Simulation summary

LaBiO2Te [P4/nmm]
functional: r2SCAN+rVV10
theoretical density: 8.04 g/cm³
formation energy ΔE_cp relative to the most competing phases: 22 meV per atom
cohesive energy (E_coh): 5.17 eV atom⁻¹

CsRb₂Ag₃As₂ [#166]
functional: r2SCAN+rVV10
volume: 29.8 Å3/atom

CsSnSb [#44]
functional: r2SCAN+rVV10
theoretical density: 5.11 g/cm³
formation energy ΔE_cp relative to the most competing phases: 30 meV per atom
cohesive energy (E_coh): 2.77 eV atom⁻¹

Li₃La₃W₂O₁₂ [#1]
functional: r²SCAN
theoretical density: 6.75 g/cm³
formation energy ΔE_cp relative to the most competing phases: 47 meV per atom
cohesive energy (E_coh): 6.27 eV atom⁻¹

CsAgHg3O4 [P4bm], temperature: 300
functional: Boltzmann equation in PET-MAD, on a structure that the potential relaxed and DFT didn't
fractional contribution of the wave-like channel to κ_ph at room temperature from the BTE using a machine-learning potential (MLP): 33 %
relative contribution of four-phonon processes to the scattering of heat-carrying modes at room temperature, from the Boltzmann transport equation with a machine-learned potential: 22 %
mean free path above which phonons carry half of the heat at room temperature (Boltzmann transport, machine-learned potential): 3.3 nm

AgBr8 [C2/m]
functional: vdW-DF3-opt2
volume: 29.5 Å3/atom

NaBa₂TcH₆ [#164]
functional: GGA-PBEsol
heat of formation: -0.40 eV atom⁻¹

Y3GaO6 [Cmc21]
functional: r²SCAN
electronic contribution to the dielectric constant from r2SCAN: 3.84

sulvanite-type Cu₃VSe₄
functional: HSE
computed bandgap energy: 1.73 eV

Br₂Cl [#5]
functional: r2SCAN+D4
theoretical density: 3.44 g/cm³
formation energy ΔE_cp relative to the most competing phases: 14 meV per atom

epsilon-VO(PO₄) [#9]
functional: r2SCAN+rVV10
magnetic moment per atom: 0.00 μ_B/atom

BaHoCo₂O₅ [#123]
functional: r²SCAN
volume: 12.4 Å3/atom

Nb₂O₅ [#5]
functional: r²SCAN
heat of formation: -2.88 eV atom⁻¹
experiment: Nb2O5 (phase not stated): formation enthalpy -454 kcal/mol (298 K)

Zn₃WN₄ [#121]
functional: DFT-LDA
computed bandgap energy: 2.13 eV
experiment: Zn3WN4 (Pmn21): band gap 4.0 eV (powder, diffuse reflectance)

LaF3 [Pmmn]
functional: r²SCAN
computed minimum direct energy gap: 6.27 eV
experiment: LaF3 (P-3c1): band gap 9.7 eV

delafossite CuInO2 [R-3m], temperature: 300
functional: Boltzmann equation in PET-MAD, on a structure that the potential relaxed and DFT didn't
fractional contribution of the wave-like channel to κ_ph at room temperature from the BTE using a machine-learning potential (MLP): 1 %
relative contribution of four-phonon processes to the scattering of heat-carrying modes at room temperature, from the Boltzmann transport equation with a machine-learned potential: 8 %
mean free path above which phonons carry half of the heat at room temperature (Boltzmann transport, machine-learned potential): 64.2 nm